hybrid DFT (HSE06) gives Pt3PdTi4Ge4 (P-43m) a computed lowest direct bandgap of 1.371 eV.

HISS gives ZnNiNa2O4 (P2/m) (+2.4% uniaxial strain along [100], other dimensions held) (remark: doubtful) a computed lowest direct bandgap of 1.968 eV.

DD-r²SCANH gives wurtzite BeSe (+3% shear strain between [1-100] and [11-20]) a computed lowest direct bandgap of 5.399 eV. As measured, unstrained BeSe (zincblende, F-43m) has a smallest direct gap of 5.5 eV (direct gap at zone centre).

MN12-SX gives Tl2PbI4 (C2/m) a computed lowest direct bandgap of 2.875 eV.

DFT-LDA gives InK2RbCl4 (P2/m) (-1.5% biaxial strain in the (001) plane) a computed lowest direct bandgap of 3.323 eV.

hybrid DFT (HSE06) gives IrCdNaH6 (F-43m) a computed lowest direct bandgap of 5.148 eV.

hybrid DFT (HSE06) gives Zn2MgSe2Te (P3m1) a computed lowest direct bandgap of 1.457 eV.

DFT (r2SCAN) gives Li6OTe2 (P-3m1) a computed lowest direct bandgap of 2.090 eV.

DFT (r2SCAN) predicts that SrTe (P6_3/mmc) (at 3 GPa) has a computed lowest direct bandgap of 2.361 eV. As measured, SrTe (Fm-3m) at ambient pressure has a smallest direct gap of 3.6 eV (optical spectroscopy).

hybrid DFT (HSE06) gives Sn2GeSi7 (Imm2) a computed lowest direct bandgap of 0.622 eV and a hole conductivity effective mass (directional harmonic mean) of 0.176 m_e.

hybrid DFT (HSE06) predicts that Al2GaP2As (P3m1) (at 0.5 GPa) has a computed lowest direct bandgap of 2.567 eV.

mTASK predicts that Ba2ZrSnO6 (Fm-3m) has a computed lowest direct bandgap of 5.617 eV. Measurements on BaZr0.5Sn0.5O3 (alloy, Pm-3m) find a band gap of 4.2 eV (UV-vis diffuse reflectance at room temperature).

DFT (r2SCAN) gives GaBP2 (P3m1) (+2% uniaxial strain along [1-100]) a computed lowest direct bandgap of 1.089 eV.

PBEsol+D3(BJ) gives Zn2HgCd5S8 (P3m1) (on the lattice of Cd5HgZn2Se8) a computed lowest direct bandgap of 0.419 eV.

DFT (PBEsol) predicts that AlBAs2 (P-4m2) (on the lattice of AlBP2) (remark: doubtful: the gap is so narrow that the bands may be crossed or inverted) has a computed lowest direct bandgap of 0.276 eV.

hybrid DFT (HSE06) predicts that MgCd2Hg2S5 (Imm2) has a computed lowest direct bandgap of 1.549 eV.

RS-DDH gives orthorhombic perovskite ScLaO3 (+1.6% biaxial strain in the (001) plane) a computed lowest direct bandgap of 6.362 eV. As measured, unstrained ScLaO3 (Pnma) has a band gap of 6.0 eV (onset of optical conductivity).

DFT (PBEsol) predicts that Cd6S5Se (C222) has a computed lowest direct bandgap of 0.901 eV.

SCAN+rVV10 gives Ir4Sb4Se3S (R3) (on the lattice of Ir4Bi4Se3S) a computed lowest direct bandgap of 1.585 eV.

hybrid DFT (HSE06) gives GeO2 (Pna2_1) (+1% uniaxial strain along [100]) a computed lowest direct bandgap of 5.778 eV, a strain energy per atom of 0.237 meV per atom and a uniaxial tensile stress (negative in compression) of 0.476 GPa. In the lab, unstrained GeO2 (rutile, P42/mnm) shows a band gap of 4.6 eV (single crystal, spectroscopic ellipsometry).

DD-r²SCANH gives CN (Pnnm) (-0.5% biaxial strain in the (010) plane) a computed lowest direct bandgap of 6.569 eV.

DFT (r2SCAN) predicts that Al2InBP4 (R3m) (at 8 GPa) has a computed lowest direct bandgap of 0.446 eV.

DFT (PBEsol) gives Mg5ZnO6 (P4/mmm) (+3% biaxial strain in the (001) plane, other dimensions held) a computed lowest direct bandgap of 3.260 eV.

DD-RSH-CAM predicts that BSiSbN4 (R3) has a computed lowest direct bandgap of 5.519 eV.

hybrid DFT (HSE06) predicts that Pb2Mg2SSe3 (P3m1) has a computed lowest direct bandgap of 2.277 eV.

GW (G0W0 from r²SCAN) predicts that Mg2Sn2S3Se (Pmm2) has a computed lowest direct bandgap of 1.045 eV.

WC predicts that Ba3OSe2 (P-3m1) (on the lattice of Ba3OS2) has a computed lowest direct bandgap of 1.807 eV.

GW (G0W0 from PBE) gives PdHfGe (F-43m) a computed lowest direct bandgap of 2.072 eV.

TPSSh gives CdTlNaS2 (C2/m) a computed lowest direct bandgap of 1.781 eV.

hybrid DFT (HSE06) predicts that rhombohedral AlBiO3 has a computed lowest direct bandgap of 4.158 eV.

DFT (r2SCAN) gives Cd2SSe (Pmc2_1) a computed lowest direct bandgap of 1.316 eV.

DD-RSH-CAM+SOC predicts that Li2AgBiBr6 (R3) (on the lattice of Li2AgBiCl6) has a computed lowest direct bandgap of 3.667 eV.